Computed values

| Formula | Symmetry | Method | V/N [Å³/atom] | measured |
|---|---|---|---|---|
| monoclinic Ni2OsIr2 | C2/m | r2SCAN meta-GGA | 12.8 | - |
| PuNi3-type YIr3 | - | r2SCAN meta-GGA | 17.5 | - |
| tetragonal Ca2MgH6 | I4/mmm | r2SCAN meta-GGA | 11.0 | - |
| Rh2VSn | Fm-3m | r2SCAN meta-GGA | 15.4 | volume 14.84 Å³/atom (diffraction) |
| Li2PdCl6 | Fddd | r2SCAN+rVV10 | 20.9 | - |
| AgCdInS3 | P21 | r2SCAN meta-GGA | 24.9 | - |
| rhombohedral CsTi2Se4 | R-3m | GGA-PBE | 28.9 | - |
| Bi2CdO6 | P-31m | r2SCAN+rVV10 | 13.9 | Bi2CdO6 (P321): volume 13.93 Å³/atom (diffraction) |
| K3Al2As3 | F-43m | r2SCAN+rVV10 | 38.7 | K3Al2As3 (P21/m): volume 27.73 Å³/atom (293 K, diffraction) |
| antifluorite diberyllium boride | Fm-3m | r2SCAN meta-GGA | 8.0 | volume 8.49 Å³/atom (diffraction) |
| trigonal Mg2PtF2 | P-3m1 | r2SCAN meta-GGA | 13.6 | - |
| rhombohedral SrZrN2 | R-3m | r2SCAN+rVV10 | 14.5 | - |